Computed values

When RbSrIrH6 (F-43m) is calculated with SevenNet-l3i5 (machine-learned potential), the heat of formation is -0.5 eV per atom. When chalcopyrite N$_{2}$SiZn is calculated with r2SCAN meta-GGA, the average electron effective mass is 0.35 m0. We ran DFT (PBEsol) on rhombohedral Ca$_{3}$O$_{6}$Se (R$\bar{3}$) and found that its orientationally averaged effective hole mass (harmonic average) is 2.201 m0, its Voigt–Reuss–Hill shear modulus is 57.71 GPa, its Hill-averaged Young's modulus is 149.2 GPa, its stiffness matrix element C11 is 223.4 GPa, its stiffness matrix element C12 is 83.94 GPa and its stiffness matrix element C13 is 63.27 GPa. We ran optB86b-vdW on BaCu2InS4 (I-42m) (remark: doubtful: it includes the strain energy of another functional's geometry) and found that its heat of formation is -0.9 eV per atom. When triclinic BrCl$_{5}$Li$_{2}$Sn$_{2}$ (P1) is calculated with HSE06 hybrid DFT, the lowest Γ-point phonon frequency excluding acoustic modes (imaginary reported as negative) is 37.89 cm^-1. We ran r2SCAN meta-GGA on MgHfPtZn (F-43m) and found that its lattice parameter along the a axis is 6.463 Å, its mass density is 11.40 g/cm^3, its mean nearest-neighbor separation is 2.799 Å, its shortest Zn–neighbor distance in the first coordination shell is 2.799 Å and its distance from zinc to the furthest atom in its first coordination sphere is 2.799 Å. We ran HSE12s on Ba2Bi2O2Te2S (C2/m) (remark: doubtful) and found that its average electron effective mass is 0.27 m0. We ran r2SCAN meta-GGA on TiNbSi2As2 (P4mm) and found that its heat of formation is -0.7 eV per atom. When monoclinic InO$_{4}$V (P2/c) (in the unit cell of InTaO$_{4}$) is calculated with HSE06 hybrid DFT, the calculated minimum direct band gap is 2.870 eV. When Sn2Si3Ge3 (Pm) is calculated with PET-OMat-S (machine-learned potential), the heat of formation is 0.1 eV per atom. When trigonal CN$_{2}$O$_{2}$Y$_{2}$ (P$\bar{3}$m1) ([11$\bar{2}$0], [1$\bar{1}$00] shear strain component = +2.25%) is calculated with HSE06 hybrid DFT, the calculated band gap E$_{g}$ is 5.2 eV. When Ga7P2AsSb4 (R3m) is calculated with PET-OMAD-S (machine-learned potential) (remark: without LO-TO splitting), the highest phonon wavenumber at q = 0 (without LO–TO splitting) is 341 cm^-1. When cubic Cu$_{2}$LaMg (Fm$\bar{3}$m) is calculated with DFT (PBEsol), the lowest Γ-point phonon frequency excluding acoustic modes (imaginary reported as negative) is 58.94 cm^-1. We ran PET-OMAD-S (machine-learned potential) on tetragonal Cd$_{5}$Ni$_{4}$Pd$_{2}$Zn (I4/mmm) (at a pressure of 1.5 GPa) and found that its volume is 14 Å3/atom. When Os2Se5 (C2/m) is calculated with HSE06 hybrid DFT (remark: without LO-TO splitting), the highest phonon wavenumber at q = 0 (without LO–TO splitting) is 402 cm^-1. We ran MACE-MPA-0 (machine-learned potential) on L12 MnNi$_{3}$ (-1.6% (001) biaxial strain) and found that its volume is 11 Å3/atom. Measurements on unstrained MnNi3 (Pm-3m) find a volume of 11.60 Å³/atom (diffraction).